Simulation summary

We ran DFT (PBEsol) on Ga2PSb (space group P3m1) and found that its mass density is 5.024 g/cm^3, its nearest-neighbor distance averaged over all atoms is 2.434 Å, its unit cell dimension a is 4.068 Å, its length of lattice vector c is 6.739 Å and its mean Ga-site bond distance (CN = 4) is 2.507 Å. We ran DFT (PBEsol) on chalcopyrite AgGaSe2 (space group I-42d) and found that its mass density is 5.730 g/cm^3, its nearest-neighbor distance averaged over all atoms is 2.470 Å, its unit cell dimension a is 5.918 Å, its length of lattice vector c is 11.11 Å and its mean Ag-site bond distance (CN = 4) is 2.601 Å. Experimentally, it has a density of 5.84 g/cm³ (chalcopyrite, X-ray) and a = 5.985, c = 10.9 Å (chalcopyrite, 298 K). We ran DFT (PBEsol) on chalcopyrite copper gallium telluride and found that its mass density is 6.017 g/cm^3, its nearest-neighbor distance averaged over all atoms is 2.568 Å, its unit cell dimension a is 5.988 Å, its length of lattice vector c is 11.96 Å and its mean Ga-site bond distance (CN = 4) is 2.642 Å. When it is measured, the density is 5.99 g/cm³ (chalcopyrite) and a = 6.013, c = 11.93 Å (chalcopyrite, 298 K). When KTaO<sub>3</sub> (potassium tantalum oxide) (space group Pm-3m, cubic) (-1.2% biaxial strain parallel to (001)) is calculated with DFT (r2SCAN), the mass density is 7.114 g/cm^3, the nearest-neighbor distance averaged over all atoms is 2.144 Å, the smallest first-neighbour distance of tantalum is 1.974 Å, the maximum first-shell bond length around tantalum is 2.007 Å and the strain perpendicular to the (001) plane is 0.448 %. Experimentally, unstrained KTaO3 (cubic perovskite, Pm-3m) has a density of 7.022 g/cm³ (calculated from crystal structure). We ran DFT (PBEsol) on Sc<sub>2</sub>BiSb (scandium bismuth antimonide) (space group P4/mmm, tetragonal) and found that its mass density is 6.885 g/cm^3, its nearest-neighbor distance averaged over all atoms is 2.938 Å, its average bond length from Sb to its 6 closest atoms is 2.938 Å and its average bond length from Bi to its 6 closest atoms is 2.938 Å. When YHg (space group Pm-3m) is calculated with DFT (PBEsol), the mass density is 9.750 g/cm^3, the nearest-neighbor distance averaged over all atoms is 3.176 Å, the unit cell dimension a is 3.667 Å and the mean Hg-site bond distance (CN = 8) is 3.176 Å. Experimentally, it has a = 3.68 Å (diffraction). We ran DFT (PBEsol) on B<sub>3</sub>Sb<sub>2</sub>As (space group Imm2, orthorhombic) and found that its mass density is 5.915 g/cm^3, its nearest-neighbor distance averaged over all atoms is 2.136 Å, its average bond length from As to its 4 closest atoms is 2.099 Å and its average bond length from Sb to its 4 closest atoms is 2.256 Å. We ran DFT (PBEsol) on D022 tantalum trialuminide and found that its mass density is 6.971 g/cm^3, its nearest-neighbor distance averaged over all atoms is 2.709 Å, its unit cell dimension a is 3.831 Å, its length of lattice vector c is 8.502 Å and its mean Ta-site bond distance (CN = 12) is 2.810 Å. In experiments on it, the density is 7.02 g/cm³ (given as specific gravity) and a = 3.84, c = 8.56 Å (DO22).